According to PBE+D3, CaLa2Cu2O6 (I4/mmm) has a volume per atom of 12.8 Å3/atom.

According to GGA-PBE, anti-CdI2-type Ta2C (-1% biaxial strain parallel to (0001)) has a volume per atom of 13.8 Å3/atom. In experiments on unstrained Ta2C (P-3m1), the volume is 13.77 Å³/atom (293 K, diffraction).

According to PET-OMat-S (machine-learned potential), Sn2GeC (P-4m2) (-2% biaxial strain parallel to (001)) has a volume per atom of 22.3 Å3/atom.

According to PET-OMat-S (machine-learned potential), ordered Sc0.5In0.5N (C2/m) has a volume per atom of 12.3 Å3/atom.

At the PBE+D3(BJ) level, NbMoSn2S8 (Pmm2) shows a volume per atom of 20.4 Å3/atom.

At the GFN1-xTB (tight binding) level, Pb6SSe3Te2 (Pm) (+1.5% [001] uniaxial strain) shows a volume per atom of 27.0 Å3/atom.

At the GGA-PBEsol level, ordered Ta1.5Nb0.5O5 (Pm) (+1.5% biaxial strain parallel to (100)) shows a volume per atom of 14.1 Å3/atom.

According to GGA-PBEsol, Pt2CuPb (Fm-3m) has a volume per atom of 16.3 Å3/atom.

According to MACE-MPA-0 (machine-learned potential), ordered Mg0.25Zn0.75S (Pmm2) has a volume per atom of 20.9 Å3/atom.

According to GGA-PBEsol, PtCoNi6 (P4/mmm) has a volume per atom of 11.0 Å3/atom.

At the revPBE+D3 level, wurtzite GaN (P6_3mc) shows a volume per atom of 12.0 Å3/atom. In experiments on GaN (P63mc), the volume is 11.52 Å³/atom (diffraction).

At the rev-vdW-DF2 level, Pb5Ge3O8 (Cm) (-2% biaxial strain parallel to (010)) shows a volume per atom of 17.2 Å3/atom.

At the revPBE level, gamma-Si3N4 (Fd-3m) shows a volume per atom of 8.5 Å3/atom. Experiment gives Si3N4 (P63/m) a volume of 10.39 Å³/atom (200 K, diffraction).

According to MACE-MPA-0 (machine-learned potential), Ti3C2 MXene (P63/mmc) has a volume per atom of 12.6 Å3/atom.

According to GGA-PBE, TiSnAs2Se2 (Imm2) has a volume per atom of 22.3 Å3/atom.

According to MEAM (force field), Mn3Fe2Ni5 (P4/mmm) (+0.75% biaxial strain parallel to (001)) has a volume per atom of 11.7 Å3/atom.

At the PBE+D3(BJ) level, Se (P3_121) shows a volume per atom of 24.4 Å3/atom. Experiment gives Se (P3121) a volume of 26.10 Å³/atom (diffraction).

According to DFT-LDA, ordered InSb0.25P0.75 (P-43m) (+2.4% biaxial strain parallel to (001)) has a volume per atom of 27.4 Å3/atom.

According to r2SCAN+D3(BJ), LaAlTe3 (P3m1) has a volume per atom of 35.9 Å3/atom.

According to GGA-PBEsol, Al2InGaO6 (P-6m2) has a volume per atom of 10.9 Å3/atom.

According to r²SCAN, GaSc5N6 (Amm2) (-1.5% biaxial strain parallel to (001)) has a volume per atom of 12.9 Å3/atom.

According to SevenNet-l3i5+D3(BJ) (machine-learned potential), Al3NP2 (P3m1) (+3% biaxial strain parallel to (0001)) has a volume per atom of 17.0 Å3/atom.

At the DFT-LDA level, zircon-type ScPO4 (I41/amd) shows a volume per atom of 10.1 Å3/atom. When ScPO4 (I41/amd) is measured, the volume is 10.43 Å³/atom (diffraction).

According to GGA-PBE, SbNi2AlO6 (R3) (+2% biaxial strain in the (0001) plane) has a volume per atom of 10.5 Å3/atom.

According to GGA-PBE, ferroelectric LiNbO3 (R3c) has a volume per atom of 10.9 Å3/atom. Measurements on LiNbO3 (R3c) find a volume of 10.61 Å³/atom (293 K, diffraction).

At the PET-MAD-S 1.6 (machine-learned potential) level, ZnTe (P63/mmc) shows a volume per atom of 29.5 Å3/atom. When ZnTe (F-43m) is measured, the volume is 28.22 Å³/atom (diffraction).

At the GGA-PBE level, PbHgSSe (Pmm2) shows a volume per atom of 28.2 Å3/atom.

At the GGA-PBEsol level, NaAgH2O2 (Pma2) (-1.2% biaxial strain parallel to (010)) shows a volume per atom of 10.0 Å3/atom.

At the GGA-PBE level, Sc2GaN3 (P-3m1) shows a volume per atom of 10.9 Å3/atom.

At the GGA-PBEsol level, Ni4GeSi3 (Pm) shows a volume per atom of 12.1 Å3/atom.

According to PBE+D3(BJ), PbSiP2 (R3m) (at 1 gigapascals) has a volume per atom of 24.7 Å3/atom.

According to SevenNet-l3i5 (machine-learned potential), NaLi2CuO2 (I4mm) has a volume per atom of 12.1 Å3/atom.